First-principles data

In the lab, GdF3 (Pnma) shows a band gap of 11.0 eV (film).
Q: What does HSE06 give for the (100) face of orthorhombic gadolinium fluoride (film 9.8 angstroms in thickness)?
A: The calculated bandgap is 7.44 eV.

Q: What does r2SCAN give for Pd4Cd3Ag2 [Immm]?
A: The calculated bandgap is 0.00 eV.

Task: estimate the mBEEF result for the (11-20) surface of CsCaInBr6 [P312] (14.4 Å film).
Answer: calculated bandgap 2.86 eV

Experimentally, LaTaN2O (monoclinic perovskite, C2/m) has a band gap of 1.95 eV (powder, UV-vis diffuse reflectance).
Task: estimate the HSE06 result for LaTaN2O [Pbcm].
Answer: calculated bandgap 2.30 eV

Q: What does HISS+SOC give for RbLi2SbBr6 [R-3]?
A: The calculated bandgap is 3.79 eV.

Task: estimate the HSE06 result for Tl4CdHgSe4 [P2/m].
Answer: calculated bandgap 1.43 eV

Task: estimate the LDA result for the (10-10) face of Sc6MnAs2 [P-62m] (film 12.5 angstroms in thickness).
Answer: calculated bandgap 0.00 eV

Task: estimate the HISS result for the (100) face of Fe2Ir [C2/m] (film 8.3 angstroms in thickness).
Answer: calculated bandgap 0.00 eV

Task: estimate the HISS result for a 2D sheet of chromium sulfide chloride [P3m1] (2L).
Answer: calculated bandgap 2.85 eV

Q: What does r2SCAN give for the (11-20) face of Cd4HgSTe4 [R3m] (film 9.0 angstroms in thickness)?
A: The calculated bandgap is 1.55 eV.

Q: What does HSE06 give for the (10-11) face of PtAg2 [P-3m1] (film 9.2 angstroms in thickness)?
A: The calculated bandgap is 0.00 eV.

When bulk AlPO4 (phase not stated) is measured, the optical gap is 8.1 eV.
Q: What does HSE06@PBE give for the (110) face of low-cristobalite aluminum phosphate [C222_1] (film 10.2 angstroms in thickness)?
A: The calculated bandgap is 7.16 eV.

Task: estimate the r2SCAN result for V3W3Mo [P-1].
Answer: calculated bandgap 0.00 eV

Task: estimate the PBEsol result for a (001)-cut slab of Cr2ZrS4 (thickness: approx. 11 Å, indexing: ordered cell).
Answer: calculated bandgap 0.00 eV

Q: What does LDA give for the (101) face of Ca3W2N6 [I4/mmm] (film 3.8 angstroms in thickness)?
A: The calculated bandgap is 2.15 eV.

Task: estimate the HSE06 result for HfPdSi [P2_1/m].
Answer: calculated bandgap 0.00 eV

As measured, Pb0.8Sn0.2S (alloy, Pnma) has a band gap of 1.22 eV (295 K, diffuse reflectance).
Q: What does LDA give for Pb4SnS5 [I4/m]?
A: The calculated bandgap is 0.00 eV.

Task: estimate the PBEsol result for the (100) surface of Ba5Se4Te [Immm] (9.4 Å film).
Answer: calculated bandgap 1.73 eV

In the lab, Fe2AlB2 (Cmmm) shows a band gap of 0 eV (metallic, no gap).
Task: estimate the HSE06 result for Fe2AlB2 [P4/mbm].
Answer: calculated bandgap 0.00 eV

Task: estimate the MS-B86bl result for the (110) surface of ZrCuGa [F-43m] (12.5 Å film).
Answer: calculated bandgap 0.00 eV

Experimentally, Cu0.75Ni0.25 (alloy, Fm-3m) has a band gap of 0 eV (metallic, no gap).
Task: estimate the HSE06 result for NiCu3 [I4/mmm].
Answer: calculated bandgap 0.00 eV

Q: What does HISS give for the (001) surface of HfFe4Ge6 [I-42m] (8.6 Å film)?
A: The calculated bandgap is 0.63 eV.

Q: What does r2SCAN give for the (10-10) face of Y3PtGa3Sn2 [P-62m] (film 12.5 angstroms in thickness)?
A: The calculated bandgap is 0.00 eV.

Experimentally, bulk FePd3 (Pm-3m) has a band gap of 0 eV (a metal, no gap).
Q: What does HSE03 give for the (311) surface of L12 FePd3 [Pm-3m] (5.8 Å film)?
A: The calculated bandgap is 0.00 eV.

Q: What does HISS give for the (010) face of ordered Cd0.4Zn0.6S [Cm] (film 7.8 angstroms in thickness)?
A: The calculated bandgap is 3.61 eV.

Task: estimate the HSE06 result for the (010) face of Ti2WCo3Ge3 [Amm2] (film 20.9 angstroms in thickness).
Answer: calculated bandgap 0.00 eV

Q: What does HSE06 give for Ca2Ag [I4/mcm]?
A: The calculated bandgap is 0.00 eV.

Q: What does TPSSh give for ordered Ru2Si1.5Ge1.5 [C222]?
A: The calculated bandgap is 0.77 eV.

Measurements on bulk GeO2 (rutile, P42/mnm) find a band gap of 4.68 eV.
Task: estimate the PBEsol result for the (110) face of beta-cristobalite-type germanium dioxide [I-42d] (film 7.2 angstroms in thickness).
Answer: calculated bandgap 2.20 eV

Q: What does HSE06 give for the (101) surface of WGe2 [I4/mmm] (12.3 Å film)?
A: The calculated bandgap is 0.00 eV.

Q: What does N12-SX give for Cu2CoIrS4 [Pm]?
A: The calculated bandgap is 1.73 eV.

Task: estimate the HSE06 result for HfV6Ge6 [P6/mmm].
Answer: calculated bandgap 0.00 eV